First-principles data

When Ir₃Y₅ (space group P6₃/mcm, No. 193) is calculated with r2SCAN, the volume is 23.4 Å³/atom.
When Pt₂Pd₈Ge (space group C2/m, No. 12) is calculated with r2SCAN, the volume is 14.9 Å³/atom.
We ran r2SCAN+rVV10 on BaAgSb (space group R3m) and found that its volume is 32.3 Å³/atom. Experiment gives BaAgSb (P63/mmc) a volume of 30.99 Å³/atom (diffraction).
We ran r2SCAN on TiRhAu4 (space group Cm) and found that its volume is 16.7 Å³/atom.
We ran r2SCAN on SnO₅S (space group C2/c, No. 15) and found that its volume is 13.2 Å³/atom.
When Y5IrAg4 (space group P4/mmm) is calculated with r2SCAN, the volume is 23.0 Å³/atom.
When MnBiSr₃O₆ (space group P2₁/c, No. 14) is calculated with r2SCAN+U, the volume is 15.3 Å³/atom.
When Ag₂NaRbCl₄ (space group I222, No. 23) is calculated with r2SCAN+rVV10, the volume is 26.2 Å³/atom.
When MgAl (space group Cmcm) is calculated with r2SCAN, the volume is 19.3 Å³/atom.
When KHoCr2O8 (space group P-3m1) is calculated with r2SCAN, the volume is 17.3 Å³/atom.
When AcH₃F₆ (space group R3m, No. 160) is calculated with r2SCAN, the volume is 13.9 Å³/atom.
When Zr3TaV8 (space group R3m) is calculated with r2SCAN, the volume is 16.4 Å³/atom.
When BiRhBa₄ (space group C2/c, No. 15) is calculated with r2SCAN, the volume is 42.8 Å³/atom.
We ran r2SCAN+rVV10 on MnAg₅Te₆ (space group C2/m, No. 12) and found that its volume is 24.3 Å³/atom.
When Cu₃Ni₂Sr (space group Cmcm, No. 63) is calculated with r2SCAN, the volume is 15.7 Å³/atom.
We ran r2SCAN on RuLa₃N (space group Pnma, No. 62) and found that its volume is 23.8 Å³/atom.
When Pr₃Si₂S₈I (space group C2/c, No. 15) is calculated with r2SCAN, the volume is 24.5 Å³/atom. Experimentally, Pr3Si2S8I (C2/c) has a volume of 23.64 Å³/atom (diffraction).
We ran r2SCAN on SnCdYb (space group P6̄2m, No. 189) and found that its volume is 25.7 Å³/atom.
When Pu₂OBr₃ (space group C2/m, No. 12) is calculated with r2SCAN+rVV10, the volume is 26.1 Å³/atom.
We ran r2SCAN on RbCs₂AsO₄ (space group Imm2, No. 44) and found that its volume is 23.3 Å³/atom.
We ran r2SCAN+rVV10 on Tb6OsI10 (space group P-1) and found that its volume is 36.8 Å³/atom.
We ran r2SCAN+rVV10 on ThAu₂Tl₂Te₄ (space group C2/m, No. 12) and found that its volume is 30.9 Å³/atom.
When Ag₄Br₂ClF₂ (space group C2/m, No. 12) is calculated with r2SCAN, the volume is 21.0 Å³/atom.
When MoNbTi (space group P3m1, No. 156) is calculated with r2SCAN, the volume is 16.7 Å³/atom.